Calculated properties

At the DFT-r2SCAN level, NaMnGa2As (space group #129) shows a V/N of 20 Å³ per atom.
At the DFT-r2SCAN level, Be3H4F2 (space group C2) shows a V/N of 9 Å³ per atom.
At the DFT-r2SCAN level, Li4Fe5(PO4)6 (space group #2) shows a V/N of 11 Å³ per atom.
At the DFT-r2SCAN level, Li2BeGeO4 (space group #82) shows a V/N of 9 Å³ per atom.
At the DFT-r2SCAN level, TiFe2NiSi3 (space group #12) (spin-restricted) shows a V/N of 12 Å³ per atom.
According to DFT-r2SCAN, Ba2PdO3 (space group #71) has a V/N of 18 Å³ per atom. When it is measured, the volume is 17.39 Å³/atom (diffraction).
At the DFT-r2SCAN level, Sr2GaSi3 (space group P6/mmm) shows a V/N of 23 Å³ per atom.
At the DFT-r2SCAN level, NaLiTe (space group #216) shows a V/N of 24 Å³ per atom. Experimentally, NaLiTe (Pnma) has a volume of 25.07 Å³/atom (diffraction).
According to DFT-HSE06, KSbO2 (space group #15) has a V/N of 20 Å³ per atom.
At the DFT-PBE level, CoCrO3 (space group #148) shows a V/N of 9 Å³ per atom.
According to r2SCAN+rVV10, KZnSb (space group #194) has a V/N of 30 Å³ per atom. In experiments on KZnSb (P63/mmc), the volume is 31.24 Å³/atom (diffraction).
According to DFT-r2SCAN, WN2 (space group #187) has a V/N of 10 Å³ per atom. As measured, WN2 (R-3m) has a volume of 13.18 Å³/atom (diffraction).